{"formula": "CoBa2O4", "sg": "Pnma, #62", "xc": "r²SCAN", "maximum atomic magnetic moment μ_max [μB]": 2.90, "Js [T]": 0.00, "lowest energy among non-FM spin configurations, referenced to FM [meV per magnetic atom]": -19, "lab value": "CoBa2O4 (P21/c): ordered moment 2.69 μB (for Co, at 5 K, by neutron diffraction, on a single crystal)"}
{"formula": "Ni2CrS4", "sg": "Imma", "xc": "r²SCAN", "maximum atomic magnetic moment μ_max [μB]": 2.56, "Js [T]": 0.22, "magnitude of the spin polarization at the Fermi level [%]": 69}
{"formula": "Cu2Ba3O6", "sg": "I4/mmm, #139", "xc": "r²SCAN", "maximum atomic magnetic moment μ_max [μB]": 0.67, "Js [T]": 0.00, "magnitude of the spin polarization at the Fermi level [%]": 0.00, "lowest energy among non-FM spin configurations, referenced to FM [meV per magnetic atom]": -30}
{"formula": "Y2LiSi2", "sg": "P4/mbm, #127", "xc": "r²SCAN", "maximum atomic magnetic moment μ_max [μB]": 0.09, "Js [T]": 0.08, "magnitude of the spin polarization at the Fermi level [%]": 36}
{"formula": "ReFeCaO6", "sg": "Pc, #7", "xc": "HSE06", "maximum atomic magnetic moment μ_max [μB]": 3.98, "Js [T]": 0.00, "lowest energy among non-FM spin configurations, referenced to FM [meV per magnetic atom]": -32}
{"formula": "InGd2Ge2", "sg": "P4/mbm, #127", "xc": "r²SCAN", "maximum atomic magnetic moment μ_max [μB]": 7.12, "Js [T]": 0.00, "magnitude of the spin polarization at the Fermi level [%]": 0.00, "lowest energy among non-FM spin configurations, referenced to FM [meV per magnetic atom]": -22}
{"formula": "Ni14CrGe", "sg": "P4/mmm, #123", "xc": "r²SCAN", "maximum atomic magnetic moment μ_max [μB]": 2.68, "Js [T]": 0.34, "magnitude of the spin polarization at the Fermi level [%]": 72, "lowest energy among non-FM spin configurations, referenced to FM [meV per magnetic atom]": -8}
{"formula": "brownmillerite GaMnSr2O5", "xc": "r²SCAN", "maximum atomic magnetic moment μ_max [μB]": 3.14, "Js [T]": 0.00, "lowest energy among non-FM spin configurations, referenced to FM [meV per magnetic atom]": -54, "lab value": "ordered moment 3.16 μB (for Mn, neutron powder diffraction)"}
{"formula": "CaFe2P2O8", "sg": "P21/c, #14", "xc": "r²SCAN+U", "maximum atomic magnetic moment μ_max [μB]": 3.43, "Js [T]": 0.00, "lowest energy among non-FM spin configurations, referenced to FM [meV per magnetic atom]": -3}
{"formula": "VS2I2", "sg": "P-1, #2", "xc": "r²SCAN", "maximum atomic magnetic moment μ_max [μB]": 1.11, "Js [T]": 0.00, "lowest energy among non-FM spin configurations, referenced to FM [meV per magnetic atom]": -78}
{"formula": "CrGe15Te8Se8", "sg": "P1", "xc": "r²SCAN", "maximum atomic magnetic moment μ_max [μB]": 3.55, "Js [T]": 0.06, "lowest energy among non-FM spin configurations, referenced to FM [meV per magnetic atom]": 2}
{"formula": "Na12Co4TeO28C4P3", "sg": "P1, #1", "xc": "r²SCAN+U", "remark": "the magnetic order is undecided", "maximum atomic magnetic moment μ_max [μB]": 2.61, "Js [T]": 0.02, "lowest energy among non-FM spin configurations, referenced to FM [meV per magnetic atom]": -4}